1. Sr₂ThO₄ (space group No. 139): r²SCAN+rVV10 volume 18.8 A^3/atom
2. CdMnTe2 (space group R3m): r²SCAN+rVV10 volume 32.8 A^3/atom
3. Sr₂AsF (space group No. 63): DFT-r2SCAN volume 28.9 A^3/atom
4. K₃Mn₂Sn₂ (space group No. 191): DFT-r2SCAN volume 51.5 A^3/atom
5. NbI₂Cl₂ (space group No. 71): r²SCAN+rVV10 volume 30.4 A^3/atom
6. La2Ir3PtSi4 (space group P-4m2): DFT-PBE volume 17.8 A^3/atom
7. CsYbBr₃ (space group No. 127): DFT-PBE volume 38.4 A^3/atom
8. TlSc(SO4)2 (space group P-3m1): DFT-r2SCAN volume 15.9 A^3/atom
9. U₂B₂C (space group No. 166): DFT-r2SCAN volume 12.5 A^3/atom
10. CrSeI (space group No. 216): r²SCAN+rVV10 volume 26.9 A^3/atom
11. Tm₃YO₆ (space group No. 148): DFT-PBE volume 14.6 A^3/atom
12. LiAg (space group No. 187): DFT-r2SCAN volume 16.3 A^3/atom [experimental value: LiAg (Pm-3m): volume 15.90 Å³/atom (diffraction)]
13. Mg₂BeAs₂ (space group No. 156): r²SCAN+rVV10 volume 19.2 A^3/atom
14. Rh₃Pd₃SbAs₂ (space group No. 189): DFT-r2SCAN volume 15.8 A^3/atom
15. Ba₂TlO (space group No. 140): DFT-PBE volume 36.3 A^3/atom
16. LiCrSi2O6 (space group C2/c): DFT-PBE volume 10.5 A^3/atom [experimental value: volume 10.15 Å³/atom (335 K, diffraction)]
17. double perovskite Cs₂NaVCl₆ (space group No. 225): DFT-PBE volume 29.0 A^3/atom [experimental value: volume 27.72 Å³/atom (296 K, diffraction)]
18. Ba₃In₂O₄S₂ (space group No. 38): r²SCAN+rVV10 volume 22.4 A^3/atom
19. Ta₂VW₆As (space group No. 129): DFT-r2SCAN volume 16.1 A^3/atom
20. RbLuW2O8 (space group R-3): DFT-HSE06 volume 20.4 A^3/atom
21. CaZrO₃ (calcium zirconium trioxide) (space group No. 148): DFT-r2SCAN volume 13.7 A^3/atom [experimental value: CaZrO3 (Pm-3m): volume 12.99 Å³/atom (diffraction)]
22. (H₃O)K₂(HSO₄)(SO₄)·H₂O (space group No. 1): DFT-r2SCAN volume 14.1 A^3/atom
23. K₅V₁₀O₄F₁₇ (space group No. 65): r²SCAN+U volume 13.4 A^3/atom
24. Sr₂InTaO₆ (space group No. 87): DFT-PBE volume 13.8 A^3/atom [experimental value: volume 13.68 Å³/atom (diffraction)]